compound  space group  functional  volume [Å³/atom]  observed
MgCd2ZnTe4  I-4, no. 82  PET-OMat-S (machine-learned potential)  34.1  -
Al3In2GaP3As3  Cm  GGA-PBEsol  23.1  -
fergusonite YNbO4  C2/c  GGA-PBE  12.6  volume 12.36 Å³/atom (diffraction)
Li2SeO4  Cmcm  GGA-PBEsol  10.9  Li2SeO4 (R-3): volume 12.41 Å³/atom (diffraction)
CoAl2  I4/mmm, no. 139  PET-OMat-S (machine-learned potential)  12.9  -
Cd2TeSe  P-4m2, no. 115  bond-order (force field)  30.6  -
NbW2MoSi8  Cmmm, no. 65  GGA-PBEsol  13.6  -
ZrTiGe2Si2  F222, no. 22  r²SCAN  16.2  -
CuAu-type LiBi  -  GGA-PBEsol  23.6  -
corundum-type In2O3  -  GGA-PBEsol  12.8  volume 12.61 Å³/atom (diffraction)
CuPt-ordered Ga2PAs  -  GGA-PBE  22.2  -
RhAl  R-3m, no. 166  MACE-MPA-0 (machine-learned potential)  13.5  -